We ran PBEsol on beta-N$_{2}$SZr$_{2}$ and found that its hole mass (harmonic mean over directions) is 0.445 m_e.

We ran rev-vdW-DF2 on GeSe$_{2}$ (space group P-3m1) and found that its volume is 23.0 Å³/atom.

When TaMnB4 (space group R3m) (-1% biaxial strain in the (0001) plane) is calculated with PBE, the density of states within about 0.2 eV of the Fermi level is 0.403 states/eV per atom, the spin polarisation near the Fermi level is 16.92 % and the largest spin moment on one atom is 1.412 μB.

When HfV (space group Pm-3m) is calculated with PBEsol (remark: not the ground state), the net magnetic moment is 0.96 μB/atom.

We ran PBEsol0 on O$_{8}$TaTiV$_{2}$ (space group Cm) and found that its largest spin moment on one atom is 1.342 μB.

We ran PBE+D3(BJ) on wurtzite CdSe (+1.6% biaxial (11-20) strain at constant perpendicular cell length) and found that its energy relative to the unstrained cell is 5.004 meV/atom and its mean in-plane stress, positive in tension is 1.674 GPa.

When AlCo$_{2}$O$_{6}$V (space group R3) is calculated with r2SCAN, the net magnetic moment is 0.40 μB/atom.

When InNbS$_{4}$ (space group R-3m) is calculated with PET-OMat-S (machine-learned potential), the formation energy is -0.48 eV/atom.

When an atomically thin sheet of Ga$_{2}$Li$_{3}$S$_{6}$Sc is calculated with PBE, the calculated band gap is 2.42 eV.

We ran PBEsol on AgHoSe$_{2}$ (space group I4$_{1}$/amd) and found that its net magnetic moment is 0.96 μB/atom.

When BaF$_{4}$Mn (space group Cmc2$_{1}$) (ferromagnetic) is calculated with PBE, the largest spin moment on one atom is 4.566 μB. When BaF4Mn (Cmc21) is measured, the ordered moment is 4.8 μB (for Mn, neutron diffraction).

We ran MACE-MPA-0 (machine-learned potential) on AlNbO$_{6}$Pb$_{2}$ (space group P4/mmm) and found that its elastic constant C44 is 98.32 GPa.

We ran SevenNet-0 (machine-learned potential) on InScSe3 (space group P63/mmc) and found that its lowest optical phonon at the zone centre (negative if imaginary) is 31.15 cm⁻¹.

We ran optB88-vdW on PtPdSi (space group I-4m2) (on the lattice of PtNiSi) and found that its density of states within about 0.2 eV of the Fermi level is 0.388 states/eV per atom and its mean Fermi velocity is 7.228 10⁵ m/s.

We ran r2SCAN on BiHf$_{2}$KO$_{6}$ (space group I-42m) and found that its density is 8.624 g/cm³, its mean distance to the nearest neighbour is 2.183 Å, its lattice constant a is 5.693 Å, its lattice constant c is 8.330 Å and its mean distance from the Bi site to its 4 nearest neighbours is 2.399 Å.

When AuGeLi$_{2}$ (space group F-43m) is calculated with PBEsol, the lattice constant a is 6.145 Å, the density is 8.114 g/cm³, the mean distance to the nearest neighbour is 2.661 Å, the shortest distance from Au to its first shell of neighbours is 2.661 Å and the longest distance from Au to its first shell of neighbours is 2.661 Å. Measurements on AuGeLi2 (F-43m) find a = 6.17 Å (diffraction).

We ran PBEsol on BrI$_{2}$PbTl (space group P4/mmm) and found that its volume is 44.8 Å³/atom.

We ran PBE on vacancy-ordered double perovskite Cl$_{6}$Cs$_{2}$Sn (space group Fm-3m) (-2% isotropic strain within the (001) plane) and found that its calculated band gap is 2.57 eV. Measurements on unstrained Cl6Cs2Sn (Fm-3m) find an optical gap of 4.53 eV (powder, diffuse reflectance).

When L12-ordered AgCu$_{3}$ (+1% isotropic strain within the (001) plane) is calculated with AM05, the volume is 12.7 Å³/atom.

We ran CHGNet 0.3.0+D3(BJ) (machine-learned potential) on GaIn$_{2}$N$_{4}$Sc (space group Cmmm) (+1.2% isotropic strain within the (001) plane) and found that its volume is 11.7 Å³/atom.

We ran PET-OMat-S (machine-learned potential) on ordered Pd$_{2}$Ge$_{0.5}$Si$_{0.5}$ (space group P-6m2) (remark: without LO-TO splitting) and found that its highest zone-center phonon frequency is 288 cm-1.

When PbMgSeTe (space group P3m1) is calculated with PBE, the density is 4.837 g/cm³, the mean distance to the nearest neighbour is 2.746 Å, the lattice constant a is 4.721 Å and the mean distance from the Mg site to its 4 nearest neighbours is 2.790 Å.

When Ag$_{4}$Cu$_{3}$In$_{3}$ (space group Amm2) is calculated with PBEsol (remark: doubtful), the longest distance from In to its first shell of neighbours is 3.494 Å.

When ZrMoN2 (space group P-6m2) (+0.75% biaxial strain in the (0001) plane) is calculated with PBE, the volume is 11.3 Å³/atom.

We ran PBEsol on LuScInN3 (space group Imm2) and found that its volume is 12.3 Å³/atom.

When CGeSi$_{2}$ (space group R3m) is calculated with PET-OMat-S (machine-learned potential), the volume is 16.1 Å³/atom.

When CGe$_{3}$Sn$_{4}$ (space group P-43m) (under 4.5 GPa pressure) is calculated with PBE, the lattice constant a is 5.799 Å, the density is 6.002 g/cm³, the mean distance to the nearest neighbour is 2.395 Å, the shortest distance from Ge to its first shell of neighbours is 2.601 Å, the longest distance from Ge to its first shell of neighbours is 2.601 Å and the change in volume is -6.677 %.

When Na2AgCuO4 (space group Amm2) is calculated with SevenNet-0 (machine-learned potential), the lowest optical phonon at the zone centre (negative if imaginary) is 79.04 cm⁻¹.

When body-centered cubic Ti is calculated with WC, the density of states within about 0.2 eV of the Fermi level is 2.151 states/eV per atom and the mean Fermi velocity is 3.121 10⁵ m/s.

When CdGeMgO$_{6}$Pb (space group R3) is calculated with PBEsol, the mean electron effective mass is 0.19 m_e.

We ran LDA on cristobalite-type GeO$_{2}$ (space group P4$_{1}$2$_{1}$2) and found that its energy relative to the I-4m2 structure is -19.23 meV/atom.

When V6PbGe (space group P-6m2) is calculated with SevenNet-0 (machine-learned potential), the formation energy is 0.06 eV/atom.